Calculations on L10 FeNi [P4/mmm, #123] with hybrid DFT (HSE06) yield a density of states within about 0.2 eV of the Fermi level of 0.483 states/eV per atom, a spin polarisation near the Fermi level of -53.18 % and a largest spin moment on one atom of 3.209 μB. In experiments on Fe0.5Ni0.5 (alloy, Fm-3m), the ordered moment is 2.6 μB (for Fe, neutron diffraction and magnetometry). With hybrid DFT (HSE06), we obtain for Ca2NbO4 [I4/mmm, #139] (same cell size and shape as Sr2NbO4) a density of states within about 0.2 eV of the Fermi level of 0.373 states/eV per atom. Calculations on Fe5Ge7 [I4mm] with PBEsol+DMFT yield a largest lasting moment of a d shell in the paramagnet of 0.941 μB, a largest instantaneous moment of a d shell of 1.933 μB and a mass enhancement of the quasiparticles of 2.118. With r²SCAN+D3(BJ)-ATM, we obtain for Ac2BiCs2Li4Sb3 [Cm, #8] a hole mass (harmonic mean over directions) of 0.305 m_e. With HSE06+D3, we obtain for C2HgN2 [I-42d, #122] (P = 4 GPa) a lattice constant a of 9.175 Å, a lattice constant c of 8.133 Å, a density of 4.901 g/cm³, a mean distance to the nearest neighbour of 1.329 Å, a shortest distance from N to its first shell of neighbours of 1.153 Å and a longest distance from N to its first shell of neighbours of 1.153 Å. As measured, C2HgN2 (F1_1 type, I-42d) at ambient pressure has a = 9.71, c = 8.94 Å. As measured, C2HgN2 (I-42d) at ambient pressure has a density of 3.996 g/cm³. Calculations on C2H6Zn [P21/c] with HSE06+D3 yield a calculated band gap of 5.60 eV. With DFT (PBEsol), we obtain for Co4Pd3Mn2 [C2/m] a net moment of 1.63 μB per atom. With DFT (r2SCAN), we obtain for TlAg2BiCl6 [R-3] a calculated band gap of 3.36 eV. With DFT (r2SCAN), we obtain for Ga2PbSe2Te2 [Cccm, #66] a mean electronic relative permittivity of 10.05 and a long-wavelength refractive index (mean over directions) of 3.171. Calculations on AsNO [I212121] with DFT (LDA) yield a hole mass (harmonic mean over directions) of 1.925 m_e, a shear modulus (Hill average) of 26.01 GPa, a Young's modulus (Hill average) of 65.11 GPa, a Poisson's ratio (Hill average) of 0.252 and a longitudinal speed of sound in a polycrystal of 4.390 km/s. Calculations on Hg3MgS2Se2 [R3m, #160] (under biaxial strain of +1% in the (0001) plane) with hybrid DFT (HSE06) yield a calculated band gap of 0.49 eV. With rVV10, we obtain for CTe2 [Cmce, #64] (P = 4 GPa) a volume of 25.8 Å³ per atom. Calculations on CoFeNi3 [R3m, #160] with MEAM (force field) yield an elastic constant C44 of 67.56 GPa, a Poisson's ratio (Hill average) of 0.318, a longitudinal speed of sound in a polycrystal of 5.945 km/s, a transverse speed of sound in a polycrystal of 3.069 km/s and an elastic Debye temperature of 457.6 K. With PBEsol+SOC, we obtain for Mo2S5Ta2Te3 [P3m1, #156] (remark: doubtful) a density of states within about 0.4 eV of the Fermi level of 0.430 states/eV per atom. Calculations on paraelectric LiNbO3 [R-3c] with hybrid DFT (HSE06) yield a calculated smallest direct gap of 4.113 eV and a hole mass (harmonic mean over directions) of 1.672 m_e. Experimentally, LiNbO3 (R3c) has a smallest direct gap of 3.8 eV (single crystal, optical absorption). Calculations on Mn4Ni5 [I4/m] with DFT (PBEsol) yield a net moment of 0.17 μB per atom. Calculations on Ge3SeTe2 [P-3m1, #164] with DFT (PBEsol) yield a volume of 24.2 Å³ per atom. With HISS, we obtain for CoGe3Lu [I4mm, #107] a density of states within about 0.2 eV of the Fermi level of 0.201 states/eV per atom. Calculations on GaO4P [P6_222, #180] with hybrid DFT (HSE06) yield a calculated smallest direct gap of 6.586 eV. As measured, GaO4P (P3121) has a band gap of 7.1 eV. Calculations on CGa3NP2Si [Pm, #6] with DFT (r2SCAN) yield a lattice constant a of 5.773 Å, a lattice constant b of 3.415 Å, a lattice constant c of 6.093 Å, a density of 4.496 g/cm³, a mean distance to the nearest neighbour of 2.045 Å and a β of the conventional cell of 90.07 °. Calculations on Br2Cl4CsMnTl [I-4m2, #119] with DD-r²SCANH yield a calculated band gap of 2.08 eV. With PET-MAD-S 1.6 (machine-learned potential), we obtain for Ga3LaZn [I-4m2, #119] (remark: without LO-TO splitting) a top optical phonon of 221 cm⁻¹. Calculations on FeNi3 [I4/mmm] with DFT (r2SCAN) (remark: not the ground state; doubtful) yield a volume of 10.8 Å³ per atom. In the lab, FeNi3 (Pm-3m) shows a volume of 11.14 Å³/atom (diffraction). With LDA (VWN)+U, we obtain for S8TiVZr2 [P-3m1, #164] (P = 2 GPa) a largest spin moment on one atom of 1.198 μB.